Calculated properties

compound  space group  case  measured  theory  remark  result
Lu2LaCs3S6  No. 8  -  -  PET-OMat-S (machine-learned potential)  -  formation energy from the elements -1.8 eV atom⁻¹
TiTa2CN2  No. 40  -  -  SevenNet-l3i5 (machine-learned potential)  -  Hill shear modulus 107.0 GPa; Hill-averaged Young's modulus 281.7 GPa; ν_H 0.317; longitudinal sound speed in the polycrystalline material 6.041 km s⁻¹; shear sound speed (polycrystalline) 3.127 km s⁻¹; Debye temperature from elastic constants 463.3 K
Pt4Mg3YSb4  No. 215  -  -  HSE  doubtful: it includes the strain energy of another functional's geometry  enthalpy of mixing ΔH_mix from the F-43m end members MgPtSb and YPtSb 34.52 meV per atom
HfZrTi2S8  P3m1  -1% uniaxial strain along [11-20]  -  MACE-MPA-0+D3(BJ) (machine-learned potential)  without LO-TO splitting  ω_max(Γ) 350 cm-1
Ba2Pd3Ga  Pmm2  -  -  BEEF-vdW  -  formation energy from the elements -0.6 eV atom⁻¹
Mg4ZnSe5  R3m  at 1.5 GPa  -  r²SCAN  -  mean atomic volume 25 A^3/atom
Ga5InB2As8  No. 160  -  -  MACE-MPA-0 (machine-learned potential)  -  mean atomic volume 22 A^3/atom
ordered Hf0.5Ti0.5Ni3  No. 65  -  -  DFT-LDA  -  density of states within about 0.2 eV of the Fermi energy 0.715 states/eV per atom
WMg3N3  No. 63  -  -  HSE  -  mean atomic volume 11 A^3/atom
Ga2Ir2Sc  No. 139  at the lattice parameters of LaIr2Ga2  -  GGA-PBEsol  -  density of states within about 0.2 eV of the Fermi energy 0.542 states/eV per atom
YNbO4  Cmmm  -  YNbO4 (monoclinic fergusonite, C2/c): band gap = 4.55 eV (powder, UV-vis diffuse reflectance)  HSE  -  computed band-gap energy 3.9 eV
Zr2SSe2Te  Cm  -0.5% uniaxial strain along [010]  -  r2SCAN+D3(BJ)-ATM  -  mean atomic volume 27 A^3/atom
CrB-type YSi  -  uniaxially strained by -1.6% along [100]  -  GGA-PBEsol  -  density of states within about 0.2 eV of the Fermi energy 0.555 states/eV per atom; average Fermi velocity 4.194 10⁵ m/s; E_strained − E_unstrained 2.499 meV per atom; uniaxial stress σ (positive in tension) -2.285 GPa
Nb2Ta2GeSi  No. 99  -  -  SevenNet-0 (machine-learned potential)  without LO-TO splitting  ω_max(Γ) 334 cm-1
NaCl-type MgSe  -  ε_biax = -1% in the (001) plane  unstrained MgSe (zinc blende, F-43m): band gap = 4.05 eV (300 K)  SCAN0  -  computed smallest direct gap 4.792 eV
PbSr3Te4  No. 47  -  -  GGA-PBEsol  -  Hill shear modulus 21.39 GPa; Hill-averaged Young's modulus 53.91 GPa; ν_H 0.260; longitudinal sound speed in the polycrystalline material 3.394 km s⁻¹; shear sound speed (polycrystalline) 1.933 km s⁻¹